Compound; Symmetry; Case; Theory; Remark; Result; observed
Sr₂CaMgCl₈; Cmmm; under biaxial strain of +1% in the (100) plane; TM; -; volume 29.1 Å³ per atom; -
ZrCoNi₆; P4/mmm; -; vdW-DF-C09; -; total magnetic moment per atom 0.42 Bohr magnetons per atom; -
Cd₅SeTe₄; I4̄; shear strain of +2.25% between the [110] and [001] directions; LDA; -; calculated band gap 0.38 eV; unstrained Cd5SeTe4 (alloy, F-43m): band gap 1.43 eV (photoluminescence)
Sr₄TiGeO₈; Cmmm; -; MACE-MPA-0 (machine-learned potential); -; bulk modulus K 124 GPa; -
Ta₂Mn₂Cr₃Ru; Pmmm; -; MACE-MPA-0 (machine-learned potential); -; lowest optical phonon frequency at Γ (imaginary shown as negative) 93.22 cm^-1; -
Ni2FeGaN; P4/mmm; -; PBEsol+SOC; -; "density of states within about 0.2 eV of the Fermi energy 0.332 states/eV per atom; largest local magnetic moment (spin contribution) 1.915 μB; maximum absolute local orbital moment 0.041 μB"; -
Sc4Y3Te; Cmmm; -; r²SCAN; -; formation energy per atom 0.10 eV per atom; -
SiH2Br2; C2/c; -; HISS; -; calculated band gap 6.72 eV; -
Sc₂V₃Rh; R3̄m; -; SevenNet-0 (machine-learned potential); -; "G_Hill 27.85 GPa; VRH Young's modulus 77.99 GPa; elastic modulus C11 156.4 GPa; elastic modulus C12 106.9 GPa; elastic modulus C13 115.2 GPa; elastic modulus C33 195.2 GPa"; -
Ga₆NP₄As; P3m1; -; GFN1-xTB (tight binding); -; "elastic modulus C44 31.09 GPa; ν (Hill average) 0.278; theoretical Vickers hardness (Hv, empirical model) 5.377 GPa; longitudinal sound velocity vl (polycrystalline) 5.299 km s⁻¹; transverse sound velocity vt of the polycrystalline aggregate 2.939 km s⁻¹; Debye temperature ΘD from the average sound velocity 352.2 K"; -
ilmenite-type ZnGeO₃; R3̄; under biaxial strain of -2.25% in the (112̄0) plane; rigid-ion Morse (force field); -; volume 9.4 Å³ per atom; -
Al₄SbSe₃; I4/mmm; -; r²SCAN; -; bulk modulus K 70 GPa; -
Rb₃KIn₄As₄H₄; R3m; -; HSE06; -; electron effective mass m* 0.11 mₑ; -
NiRhTe; F4̄3m; -; HSE06; doubtful: it includes the strain energy of another functional's geometry; formation energy per atom -0.12 eV per atom; -
montroydite (HgO); -; under biaxial strain of -0.8% in the (010) plane; r2SCAN+D3(BJ); -; "E_strained − E_unstrained 0.982 meV per atom; mean in-plane stress (negative in compression) -1.078 GPa"; -
Co2PtCu; P4mm; -; PET-OMat-S (machine-learned potential); -; "elastic modulus C44 112.0 GPa; ν (Hill average) 0.306; longitudinal sound velocity vl (polycrystalline) 4.838 km s⁻¹; transverse sound velocity vt of the polycrystalline aggregate 2.555 km s⁻¹; Debye temperature ΘD from the average sound velocity 367.2 K"; -